Resistivity at 300 K, by material and method

Ti3SiC2 MAX phase
- calculated, DFT-PBEsol: 15.53 μΩ cm
- calculated, phonons alone in r2SCAN, at 300 K: 18.8 μΩ cm
- calculated, DFT (r2SCAN): 18.94 μΩ cm
- measured: 22 μΩ cm

Ti5Ge3 (P63/mcm)
- calculated, phonons alone in r2SCAN, at 300 K: 56.16 μΩ cm
- calculated, DFT (r2SCAN): 57 μΩ cm
- measured: 163.9 μΩ cm (298 K)

Li2ZnSi (P63/mmc)
- calculated, DFT (r2SCAN): 21.63 μΩ cm
- calculated, DFT-PBEsol: 16.65 μΩ cm
- measured: 118 μΩ cm (300 K)

Y2Rh3Sn5 (Cmc21)
- calculated, DFT (r2SCAN): 41.53 μΩ cm
- calculated, DFT-PBEsol: 41.85 μΩ cm
- measured: 48 μΩ cm (polycrystal, 290 K, cast sample)

rock-salt TiN
- calculated, DFT-PBEsol: 14.17 μΩ cm
- calculated, DFT (r2SCAN): 16.85 μΩ cm
- calculated, phonons alone in r2SCAN, at 300 K: 16.48 μΩ cm
- measured: 21.7 μΩ cm (face-centred cubic)
- measured: 25 μΩ cm (rock-salt)
- measured: 22 μΩ cm (NaCl type)

rock-salt ZrN
- calculated, phonons alone in r2SCAN, at 300 K: 14.45 μΩ cm
- calculated, DFT-PBEsol: 11.24 μΩ cm
- calculated, DFT (r2SCAN): 14.54 μΩ cm
- measured: 13.6 μΩ cm (cubic (A1))

yuanjiangite (AuSn)
- calculated, DFT-PBEsol: 10.85 μΩ cm
- calculated, DFT (r2SCAN): 11.87 μΩ cm
- calculated, PBEsol + SOC: 12 μΩ cm
- measured: 10 μΩ cm (nickel arsenide structure, 298 K, approximate)
- measured: 11.1 μΩ cm (298 K)
- measured: 8 μΩ cm (298 K)

fcc Al
- calculated, DFT (r2SCAN): 2.129 μΩ cm
- calculated, DFT-PBEsol: 2.333 μΩ cm
- measured: 2.65 μΩ cm (293 K)
- measured: 2.8 μΩ cm (bulk)
- measured: 2.655 μΩ cm (293 K, 99.996% purity)
- measured: 2.82 μΩ cm (300 K)